Calculated properties

| compound | space group | system | functional | remark | result | expt. |
|---|---|---|---|---|---|---|
| intermetallic MnCo2Sn | No. 225 | Mg-for-Mn substitution (Mg(Mn)), 1 in 8 | DFT (r2SCAN) | - | lattice constant a 5.967 Å; mean distance from the doped site to its 8 nearest neighbours 2.623 Å; change in volume per atom 0.808 % | - |
| Sn3Si5 | Pm | Er substituting for Sn (site 1 of 3), 1 in 12 | DFT (PBEsol) | - | lattice constant a 5.904 Å; lattice constant b 4.093 Å; lattice constant c 8.187 Å; mean distance from the doped site to its 4 nearest neighbours 2.872 Å; change in volume per atom -0.809 % | - |
| intermetallic Ba2Ag4InSn3 | No. 21 | Al-for-Sn substitution (Al(Sn)) (5-fold site), 1 in 9 | DFT (r2SCAN) | - | lattice constant a 6.819 Å; lattice constant b 6.815 Å; lattice constant c 11.43 Å; mean distance from the doped site to its 5 nearest neighbours 2.632 Å; change in volume per atom -0.984 % | - |
| KGdS2 | R-3m | - | DFT (PBEsol) | - | lattice constant a 4.040 Å; lattice constant c 21.74 Å | a = 4.077, c = 21.917 Å (293 K, diffraction) |
| niobium telluride (Nb2Te) | No. 129 | - | r2SCAN+D3(BJ) | - | lattice constant a 3.472 Å; lattice constant c 10.62 Å | - |
| strontium aluminum oxide (SrAl4O7) | No. 15 | Ta-for-Al substitution (Ta(Al)) (site 2 of 2), 1 in 8 | hybrid DFT (HSE06) | - | lattice constant a 13.19 Å; lattice constant b 9.011 Å; lattice constant c 5.685 Å; mean distance from the doped site to its 4 nearest neighbours 1.942 Å; change in volume per atom 3.376 % | - |
| AgBC4N4 | P-43m | Ni substituting for Ag, 1 in 4 | DFT (r2SCAN) | doubtful: the cell's symmetry or starting geometry may have kept it from a lower structure | lattice constant a 5.641 Å; mean distance from the doped site to its 4 nearest neighbours 1.909 Å; change in volume per atom -5.259 % | - |
| iron cobalt germanide (Fe2CoGe) | No. 216 | Mo-for-Ge substitution (Mo(Ge)), 12.5% Mo | DFT (r2SCAN) | - | lattice constant a 5.712 Å; mean distance from the doped site to its 8 nearest neighbours 2.478 Å; change in volume per atom 1.267 % | - |
| intermetallic MgZrRuRh | No. 99 | - | DFT (r2SCAN) | - | lattice constant a 3.217 Å; lattice constant c 6.254 Å | - |
| Sr3As2 | C2/m | Sn substituting for As, 1 in 14 | DFT (r2SCAN) | - | lattice constant a 7.630 Å; lattice constant b 14.54 Å; lattice constant c 4.667 Å; mean distance from the doped site to its 6 nearest neighbours 3.312 Å; change in volume per atom 1.359 % | - |
| SiC | No. 156 | N-for-C substitution (N(C)) (site 5 of 5), 1 in 20 | DFT (r2SCAN) | - | lattice constant a 3.075 Å; lattice constant c 12.56 Å; mean distance from the doped site to its 4 nearest neighbours 1.919 Å; change in volume per atom -0.488 % | - |
| Nb2Mo2S7Se | P3m1 | Br substituting for S (site 1 of 7), 1 in 21 | r2SCAN+D3(BJ) | - | lattice constant a 3.267 Å; lattice constant c 24.78 Å; mean distance from the doped site to its 3 nearest neighbours 2.653 Å; change in volume per atom 0.843 % | - |
| intermetallic Y2RuFe3 | No. 194 | - | DFT (PBEsol) | - | lattice constant a 5.036 Å; lattice constant c 8.547 Å | - |
| intermetallic MnFeCo2Ni4 | No. 123 | Ru-for-Co substitution (Ru(Co)) (next to 4 Mn and 8 Ni), 1 in 8 | DFT (PBEsol) | - | lattice constant a 3.470 Å; lattice constant c 7.140 Å; mean distance from the doped site to its 12 nearest neighbours 2.509 Å; change in volume per atom 0.932 % | - |
| cadmium aluminum tin oxide (CdAl2SnO6) | No. 146 | Tl-for-Cd substitution (Tl(Cd)), 1 in 7 | DFT (r2SCAN) | - | lattice constant a 5.154 Å; lattice constant c 13.47 Å; mean distance from the doped site to its 3 nearest neighbours 2.258 Å; change in volume per atom 0.672 % | - |
| intermetallic MgTi5Ni6 | No. 71 | - | DFT (r2SCAN) | - | lattice constant a 4.225 Å; lattice constant b 6.077 Å; lattice constant c 12.67 Å; density 6.287 g/cm³; mean distance to the nearest neighbour 2.506 Å; mean distance from Ti to its 8 nearest neighbours 2.577 Å | - |
| intermetallic MnCo2Ga3 | No. 123 | - | DFT (r2SCAN) | - | lattice constant a 2.788 Å; lattice constant c 9.519 Å | - |
| Ga6InP3As4 | No. 160 | Fe-for-Ga substitution (Fe(Ga)) (site 1 of 6), 1 in 18 | DFT (r2SCAN) | - | lattice constant a 3.988 Å; lattice constant c 68.34 Å; mean distance from the doped site to its 4 nearest neighbours 2.386 Å; change in volume per atom -0.068 % | - |
| HfPt4S4Se6 | C2/m | - | r2SCAN+D3(BJ) | - | lattice constant a 21.68 Å; lattice constant b 3.658 Å; lattice constant c 8.411 Å | - |
| intermetallic HfFe5 | No. 216 | Al-for-Fe substitution (Al(Fe)) (16-fold site), 1 in 20 | DFT (r2SCAN) | - | lattice constant a 6.841 Å; mean distance from the doped site to its 16 nearest neighbours 2.870 Å; change in volume per atom 0.086 % | - |
| niobium molybdenum silicide (Nb2MoSi2) | No. 127 | - | DFT (r2SCAN) | - | lattice constant a 6.587 Å; lattice constant c 3.531 Å | - |
| HfCuSn | I4/mmm | - | DFT (r2SCAN) | - | lattice constant a 4.012 Å; lattice constant c 13.92 Å | - |
| tungsten mercury thallium fluoride (WHg2TlF6) | No. 71 | S-for-F substitution (S(F)) (site 1 of 2), 1 in 18 | DFT (r2SCAN) | - | lattice constant a 5.903 Å; lattice constant b 7.520 Å; lattice constant c 10.05 Å; mean distance from the doped site to its nearest neighbour 2.154 Å; change in volume per atom 2.615 % | - |
| 2H-MoTe2 | - | Cu-for-Mo substitution (Cu(Mo)), 1 in 8 | r2SCAN+rVV10 | - | lattice constant a 3.564 Å; lattice constant c 14.11 Å; mean distance from the doped site to its 6 nearest neighbours 2.719 Å; change in volume per atom 0.840 % | - |